Computed values

Measurements on Lu2O2S (P-3m1) find an optical gap of 4.48 eV (at an unstated temperature, by diffuse reflectance, on a powder). We ran DD-RSH-CAM on Lu2O2S (P-3m1) (on the lattice of Sc2O2S) and found that its calculated minimum direct energy gap is 5.182 eV.